Simulation summary

rhombohedral FeF3 by r2SCAN+U+rVV10 -> ΔH_f -2.63 eV/atom; vs experimental value: formation enthalpy -1042 kJ/mol (trigonal)
PtTe2Br6 (P-1, triclinic) by DFT-HSE06 -> calculated smallest direct gap 2.11 eV
YRuSi (P4/nmm), no spin by DFT-r2SCAN -> ΔH_f -0.89 eV/atom
KAuI3 (I4/mmm) by DFT-HSE06 -> calculated smallest direct gap 0.65 eV
K2CoPdF6 (P-1, triclinic) by r2SCAN+U -> ΔH_f -2.37 eV/atom
Bi2O2IBr (P4mm) by r2SCAN+rVV10 -> total magnetic moment per atom 0.00 μ_B/atom
BiCdO2I (I4mm, tetragonal) by DFT-r2SCAN -> average volume per atom 20.9 A^3/atom
Mn2CrOsO6 (R3) by r2SCAN+U -> average volume per atom 10.9 A^3/atom
BaSeO4 (Cmcm) by DFT-r2SCAN -> total magnetic moment per atom 0.00 μ_B/atom
HgFePt2O6 (Cmmm, orthorhombic) by r2SCAN+U -> total magnetic moment per atom 0.00 μ_B/atom
Sc3Hg4Si (Immm, orthorhombic) by DFT-r2SCAN -> average volume per atom 21.9 A^3/atom
ScRhS3 (C2/m) by DFT-r2SCAN -> total magnetic moment per atom 0.00 μ_B/atom
Ba2CaMoO6 (I4/m, tetragonal) by DFT-PBEsol -> total magnetic moment per atom 0.00 μ_B/atom
LaB3O6 (Cc, monoclinic) by DFT-r2SCAN -> total magnetic moment per atom 0.00 μ_B/atom
NbI3Br (P-1) by r2SCAN+D4 -> total magnetic moment per atom 0.00 μ_B/atom
Li2CoCl4 (Cmmm, orthorhombic) by DFT-PBE -> total magnetic moment per atom 0.00 μ_B/atom
Ba2EuTaO6 (R-3) by the Hubbard-I limit (on PBEsol, with multiplets scaled to measurement) -> valence-band-to-4f charge-transfer energy 3.32 eV, valency of the lanthanide ion within Hubbard-I 3
BeFeF4 (I41/amd, tetragonal) by r2SCAN+U -> volumetric mass density 3.74 g/cm³, decomposition energy ΔE_d (compound minus competing phases) 38 meV atom⁻¹
IrSbTe (Pca21, orthorhombic) by DFT-PBE -> ΔH_f -0.39 eV/atom
BiCuF6 (R-3, rhombohedral) by DFT-HSE06 -> total magnetic moment per atom 0.00 μ_B/atom
InAsF6 (R-3m) by r2SCAN+U -> average volume per atom 15.5 A^3/atom
CrMoF6 (Fm-3m, cubic) by r2SCAN+U -> average volume per atom 15.5 A^3/atom
ThMnCo4 (Cmmm, orthorhombic), double counting: fixed, kelvin: 600 by PBEsol+DMFT at 600 K with a fixed double counting, paramagnetic -> band gap of the paramagnetic state from DMFT 0.0 eV, largest long-time local moment (z component, paramagnetic DMFT) 3.4 μB, max. local √⟨m_z²⟩ (DMFT) 3.61 μB
HfGeBr6 (R-3, rhombohedral) by HSE06+D3 -> calculated smallest direct gap 3.00 eV, volumetric mass density 5.28 g/cm³, decomposition energy ΔE_d (compound minus competing phases) 29 meV atom⁻¹